zirconium trisulfide (ZrS3) in P21/m
functional: r2SCAN+rVV10
elastic constant C46: 0.8 GPa

gamma-cobalt(II) orthosilicate
functional: r2SCAN+U
ratio of bulk to shear moduli (K/G): 2.35
longitudinal sound velocity v_L: 8.02 km s⁻¹
v_t: 4.18 km s⁻¹
mean sound velocity v_m: 4.68 km s⁻¹
T_D: 654 K
minimal lattice thermal conductivity (k_min): 2.0 W/(m K)
measured: Co2SiO4 (Pnma): mean speed of sound 4.039 km/s (measured elastic constants), Debye temperature 551 K (300 K, from elastic constants, derived from measured elastic moduli at T); Co2SiO4 (olivine, Pnma): longitudinal speed of sound 7.004 km/s (single crystal, 298 K, Hill average of single-crystal constants, resonance), transverse speed of sound 3.63 km/s (298 K, Hill average from measured single-crystal elastic constants, resonance)

Ti2CuH2 in I4/mmm
functional: r²SCAN
hyperbolic bandwidth: 0.00 eV
average interband ε₂ between 800 and 2500 nm: 33

Na3NiO3 in P-1
functional: r2SCAN+U
largest local spin moment inside an integration sphere: 1.84 μ_B

Mg3RhIn2 in Cmmm
functional: r²SCAN
interband part of Im ε(ω) at a photon energy of 3 eV: 11
interband part of Im ε(ω) at a photon energy of 5 eV: 3.5

Cs2AgF4 in Cmce
functional: r²SCAN
magnetic moment: 0.14 μB per atom
measured: saturation moment per atom 0.1286 μB (saturation magnetization)

KTeOF3 in P42/n
functional: r²SCAN
⟨q_Bader⟩(K): 0.91 e
⟨q_Bader⟩(Te): 2.60 e
⟨q_Bader⟩(O): -1.21 e
⟨q_Bader⟩(F): -0.77 e

BaTm2NiO5 in Immm
functional: r2SCAN+U
Ba-site V_zz: -11.7 ×10²¹ V/m²
asymmetry parameter η of the Ba EFG tensor: 0.66
absolute value of the nuclear quadrupole coupling constant of barium: 66.9 MHz
highest Ba NQR frequency: 35.8 MHz
Ni-site V_zz: -13.7 ×10²¹ V/m²
asymmetry parameter η of the Ni EFG tensor: 0.03

LiTaSeS in P63mc
functional: r²SCAN
electron effective mass: 0.53 m_0

Nd3NS3 in Pnma
functional: HSE
remark: 4f levels left out
calculated smallest direct gap: 2.02 eV

Na2SnGeO5 in P4/nmm
functional: r²SCAN
electron effective mass: 0.34 m_0

YbTl in Pm-3m
functional: r²SCAN
G-modulus: 22.9 GPa
Young's modulus E: 58.9 GPa
Poisson coefficient: 0.29
calculated density: 11.4 g/cm3
incompressibility K: 45.8 GPa
A^U: 1.7

BaPdPtSb2 in I4/mmm
functional: HSE
calculated band gap including spin-orbit coupling: 0.00 eV

Y3RhCu3 in C2/m
functional: r²SCAN
real part ε_1 of the complex permittivity for 633 nm light: -4.4
imaginary part of the dielectric function at 633 nm: 18

C15H11ClO in P-1
functional: r2SCAN+rVV10
E_hull: 209 meV atom⁻¹
cohesive energy per atom: 5.25 eV atom⁻¹
calculated density: 1.46 g/cm3

Hf3Mn4Si4 in Immm
functional: r²SCAN
⟨q_Bader⟩(Hf): 1.54 e
⟨q_Bader⟩(Mn): 0.05 e
⟨q_Bader⟩(Si): -1.21 e

Pd4GeSe8 in R-3m
functional: r²SCAN
atomic volume: 22.2 Å³/atom

GaAlBi in P21/m
functional: r²SCAN
N(E_F): 0.35 per eV per atom

BHSe in C2/m
functional: r2SCAN+rVV10
n(B 2p) per atom summed over filled states: 2.3
n(H 1s) per atom summed over filled states: 0.9
centre of gravity of the occupied H 1s states with respect to the top of the valence band: -4.30 eV
n(Se 4p) per atom summed over filled states: 4.0
centre of gravity of the occupied Se 4p states with respect to the top of the valence band: -2.69 eV

Ba5Sr7 in C2/m
functional: r²SCAN
remark: metallic, and in good metals electrons carry most of the heat
ratio of bulk to shear moduli (K/G): 1.72
longitudinal sound velocity v_L: 2.42 km s⁻¹
v_t: 1.38 km s⁻¹
mean sound velocity v_m: 1.54 km s⁻¹
T_D: 117 K
minimal lattice thermal conductivity (k_min): 0.19 W/(m K)

NaCuTiSe3 in P21/m
functional: r²SCAN
electron effective mass: 0.92 m_0

Ba2Mg4AgIn3 in P-4m2
functional: r²SCAN
hyperbolic bandwidth: 0.00 eV
average interband ε₂ between 800 and 2500 nm: 34

Ta2MoCr in P4/mmm
functional: r²SCAN
volume-normalized absorption cross section of a small nanosphere in water (400–700 nm): 11 μm²/μm³
volume-normalized absorption cross section of a small nanosphere in water (700–1350 nm): 5.1 μm²/μm³

YAlWO6 in P-31c
functional: r²SCAN
atomic volume: 11.8 Å³/atom

Y2Pd4InSi3 in P-4m2
functional: r²SCAN
CIELAB lightness: 76
redness (a*): 6
CIELAB yellow-blue coordinate b*: 7
C* (CIELAB color): 9

Sm2CoGa8 in P4/mmm
functional: r²SCAN
atomic volume: 18.3 Å³/atom

Cs(HF)(H2PO4) in Pbca
functional: r²SCAN
enthalpy of formation: -1.93 eV atom⁻¹

Sc2MnCuGa4 in Amm2
functional: r²SCAN
atomic volume: 16.4 Å³/atom

GdYAgIn in F-43m
functional: r²SCAN
interband part of Im ε(ω) at a photon energy of 3 eV: 8.9
interband part of Im ε(ω) at a photon energy of 5 eV: 5.5

Cs2IrO2Cl4 in I4/mmm
functional: r2SCAN+rVV10 shifted to the HSE06 gap
refractive index n (λ → ∞): 1.93
high-frequency dielectric constant: 3.74
index of refraction at 589 nm: 2.00
Δn (long-wavelength limit): 0.265
birefringence (λ = 589 nm): 0.403
optical absorption edge at 1 μm⁻¹ (direct transitions only): 1.73 eV

C20H40CuN6O8 in P-1
functional: r2SCAN+rVV10
E_hull: 113 meV atom⁻¹
cohesive energy per atom: 4.42 eV atom⁻¹
calculated density: 1.53 g/cm3

Ba3Au2P4 in C2/m
functional: r2SCAN+rVV10
interband part of Im ε(ω) at a photon energy of 0.5 eV: 25
interband part of Im ε(ω) at a photon energy of 0.75 eV: 16
interband part of Im ε(ω) at a photon energy of 1 eV: 9.9
interband part of Im ε(ω) at a photon energy of 1.25 eV: 11
interband part of Im ε(ω) at a photon energy of 1.5 eV: 12
interband part of Im ε(ω) at a photon energy of 2 eV: 10